First-principles data

Calculations on a two-dimensional (2D) nanosheet of BVCGe [R3m] (1L) with PBE+D3(BJ) yield a calculated band gap of 0.00 eV.
With PBEsol, we obtain for AlInO3 [R3c] a shear modulus (Hill average) of 101.7 GPa, a Young's modulus (Hill average) of 257.6 GPa, an elastic constant C11 of 376.3 GPa, an elastic constant C12 of 157.2 GPa and an elastic constant C13 of 95.97 GPa.
Calculations on Bi substituting for Te (site 2 of 3) in a sheet of Sb4Se3Te3 (16.7% Bi) with LDA (VWN) (remark: doubtful: the moment doesn't fit the electron count, so bands are partly filled on this k-mesh) yield a net spin moment of the cell of 0.667 μB and a largest spin moment on one atom of 0.063 μB.
Calculations on the (10-10) surface of RbC8 [P6/mmm] (8.6 Å film) with LDA yield a density of states within about 0.2 eV of the Fermi level of 0.554 states/eV per atom.
With r2SCAN, we obtain for the point defect Sn_Bi (site 1 of 2) in a sheet of InBi2SbTe6 (1/4 substitution) a lattice constant a of 4.334 Å, a lattice constant b of 7.512 Å, a height between the outermost atoms of 7.356 Å, a mean distance from the doped site to its 6 nearest neighbours of 3.086 Å and a change in area per atom of -0.693 %.
In experiments on bulk V2O5 (Pmmn), the band gap is 2.23 eV. Calculations on the (010) surface of α-V2O5 [Pmmn] (5.8 Å film) with LDA yield a calculated band gap of 1.41 eV.
In the lab, NiPS3 (C2/m) shows an ordered moment of 1.05 μB (monoclinic layered honeycomb, for Ni, quoted from earlier experiment). Calculations on NiPS3 [C2/m] with r2SCAN+rVV10 yield a largest spin moment on one atom of 1.411 μB.
With r2SCAN, we obtain for Ni2Co2Zr3Si5 [Pmm2] (remark: doubtful: the average over energy may be far from the value at the Fermi level itself, and can even change the other way) a density of states within about 0.4 eV of the Fermi level of 0.351 states/eV per atom.
Calculations on a zincblende Si0.5Sn0.5(110) slab (8.5 Å film with H-terminated surfaces) with PBE yield an ionization energy of 4.58 eV.
With PBE, we obtain for a SnBeAs2(11-20) slab [R3m] (d_slab = 6.0 Å) a surface energy of 0.61 J/m2.
With SevenNet-l3i5 (machine-learned potential), we obtain for In2GaAlO6 [R3] an elastic Debye temperature of 522.0 K.
With HSE06, we obtain for a two-dimensional (2D) nanosheet of AlBN2 a calculated band gap of 4.52 eV.
Calculations on a two-dimensional (2D) nanosheet of CNH6F [R3m] (layer count 3) with LDA (remark: doubtful) yield an electron affinity of 7.21 eV.
Calculations on S substituting for As (site 3 of 3) in Al6PAs3Sb2 [P1] (1 in 6) with PBE yield a substitution energy of 0.26 eV.
With LDA, we obtain for Mg2Ca2LiB3N6 [Fmmm] a hole mass (harmonic mean over directions) of 0.805 m_e.
Calculations on a ReNbSi(10-10) slab [P-62m] (d_slab = 5.9 Å) with RPBE yield a density of states within about 0.2 eV of the Fermi level of 0.997 states/eV per atom.